Calculated properties

Compound & Symmetry & System & Theory & Remark & Result & measured \\
\hline
NbO$_{8}$Ti$_{2}$W & Immm, #71 & +4.5% uniaxial strain along [100], other dimensions held & r2SCAN meta-GGA & - & calculated E$_{gap}$ 0.00 eV & - \\
HfO$_{6}$Pb$_{2}$Sn & I4/m, #87 & - & DFT (PBEsol) & - & m$_{h}$* (harmonic average over directions) 0.910 m₀ & - \\
Al$_{2}$Ga & P-3m1, #164 & +3% uniaxial strain along [0001] & PET-OMAD-S (machine-learned potential) & - & frequency of the lowest Γ-point optical mode (negative values denote imaginary frequencies) 70.06 cm⁻¹ & - \\
NiSi$_{2}$Ti & Pmn2$_{1}$, #31 & - & LDA (VWN) & - & mean density of states in a window of roughly ±0.2 eV centred on E$_{F}$ 0.361 states/eV per atom & - \\
HfN & P6$_{3}$/mmc, #194 & - & DFT (PBEsol) & - & lattice parameter along the a axis 3.131 angstrom; lattice constant c 5.399 angstrom; calculated density 13.95 g/cm³; ⟨d$_{NN}$⟩ 2.256 angstrom; minimum nearest-neighbour distance for Hf 2.256 angstrom & HfN (NaCl type, Fm-3m): density 13.6 g/cm³ \\
Si$_{4}$TaTiZr$_{2}$ & Pm, #6 & +2% uniaxial strain along [100] & DFT (PBEsol) & - & longest Zr bond length in the first coordination shell 2.929 angstrom; average transverse strain -0.473 % & - \\
ordered Si$_{2.5}$Ge$_{0.5}$N$_{4}$ & Pm, #6 & -1.6% biaxial strain in the (100) plane & GFN1-xTB (tight binding) & - & calculated E$_{gap}$ 4.09 eV & - \\
CuSe & Cmcm & - & SCAN & - & mean density of states in a window of roughly ±0.4 eV centred on E$_{F}$ 0.347 states/eV per atom & - \\
Al2WMo & C2/m & +1% biaxial strain in the (001) plane & DFT (PBEsol) & - & average volume per atom 15.2 Å³ per atom & - \\
GaAl2AsSb2 & Imm2 & - & MACE-MPA-0 (machine-learned potential) & without LO-TO splitting & ω$_{max}$(Γ) 316 cm⁻¹ & - \\
Al4TeSe2S & P3m1 & +0.75% shear strain between [1-100] and [0001] & HSEsol & - & calculated smallest direct gap 2.023 eV & - \\
Al$_{5}$CuNi$_{4}$ & P-6m2, #187 & - & DFT (PBEsol) & - & mean density of states in a window of roughly ±0.2 eV centred on E$_{F}$ 0.393 states/eV per atom & - \\
Bi2O2Se & I4/mmm & - & DFT (PBEsol) & - & effective mass of electrons 0.16 m₀ & electron mass 0.14 m_e (body-centred tetragonal, single crystal, in the basal plane, 10 K, ARPES) \\
Ge3Si & P-6m2 & - & HSEsol & - & calculated E$_{gap}$ 0.84 eV & - \\
Al$_{2}$O$_{6}$SrZr & R32, #155 & - & SevenNet-0 (machine-learned potential) & - & average volume per atom 10.5 Å³ per atom & - \\
ordered Sn$_{0.5}$Ge$_{2.5}$N$_{4}$ & R-3m, #166 & - & r2SCAN meta-GGA & - & average volume per atom 10.5 Å³ per atom & - \\
Sc5AlN6 & C2/m & - & MACE-MPA-0 (machine-learned potential) & without LO-TO splitting & ω$_{max}$(Γ) 648 cm⁻¹ & - \\
Co$_{3}$FeMnPd$_{3}$ & P2/m, #10 & +1.5% biaxial strain in the (010) plane & DFT (PBEsol) & - & mean density of states in a window of roughly ±0.2 eV centred on E$_{F}$ 0.947 states/eV per atom; spin polarization around the Fermi energy -49.96 %; maximum local spin moment 3.282 μB; strain energy 3.153 meV per atom; direction-averaged in-plane stress σ$_{ip}$ (positive for tension) 2.626 GPa & - \\
FeMnPt$_{6}$ & P4/mmm, #123 & - & revTPSS & doubtful: it includes the strain energy of another functional's geometry & formation energy from the elements -0.29 eV/atom & - \\
Al$_{3}$As$_{2}$Sb & P3m1, #156 & +0.75% uniaxial strain along [0001] & HSE06@PBE & - & calculated E$_{gap}$ 1.31 eV & - \\
Au2BiSn & P-6m2 & - & DFT (PBEsol) & doubtful & mean carrier speed at the Fermi energy 7.976 10⁵ m/s & - \\
Al$_{2}$GaInP$_{4}$ & Cm, #8 & - & HSE06@PBE & - & calculated smallest direct gap 2.523 eV & - \\
AlAs$_{2}$B$_{3}$N$_{6}$ & P3m1, #156 & - & r2SCAN+D3(BJ) & - & mean density of states in a window of roughly ±0.4 eV centred on E$_{F}$ 0.172 states/eV per atom & - \\
GeHfO$_{4}$ & P4/nbm, #125 & - & DFT-LDA & - & calculated E$_{gap}$ 3.87 eV & - \\
calcite-type BInO$_{3}$ & - & - & DFT (PBEsol) & - & calculated E$_{gap}$ 2.90 eV & band gap 5.3 eV (calcite type, powder) \\
O$_{2}$Ti & P3$_{2}$21, #154 & - & DFT (PBE) & doubtful: it includes the strain energy of another functional's geometry & relative energy vs. the C2/c polymorph -10.24 meV per atom & - \\
As$_{4}$Sn$_{3}$ & P6$_{3}$/m, #176 & - & SCAN & doubtful: it includes the strain energy of another functional's geometry & formation energy from the elements 0.20 eV/atom & - \\
ordered Sn$_{0.25}$Ge$_{0.75}$ & P-4m2, #115 & - & DFT-LDA & - & mean density of states in a window of roughly ±0.2 eV centred on E$_{F}$ 0.044 states/eV per atom & - \\
Ag2Al2SeS3 & C2 & - & DFT (PBEsol) & - & minimum first-shell distance around Ag 2.500 angstrom; longest Ag bond length in the first coordination shell 2.627 angstrom & - \\
NbOs$_{2}$ & Fd-3m, #227 & - & DFT (PBE) & - & average volume per atom 16.2 Å³ per atom & - \\
LaY2AlO6 & Pmn21 & on the lattice of LaLu2AlO6 & r2SCAN meta-GGA & - & ⟨d$_{NN}$⟩ 1.982 angstrom; average Y-site bond length (6 nearest neighbors) 2.258 angstrom & - \\
3R-AgNiO2 & R-3m & - & DFT (PBE) & - & mean density of states in a window of roughly ±0.2 eV centred on E$_{F}$ 0.521 states/eV per atom; mean carrier speed at the Fermi energy 2.260 10⁵ m/s; spin polarization around the Fermi energy 76.83 %; maximum local spin moment 0.736 μB & AgNiO2 (2H delafossite, charge-ordered tripled cell, P6322): ordered moment 1.552 μB (for Ni, 4 K, neutron powder diffraction) \\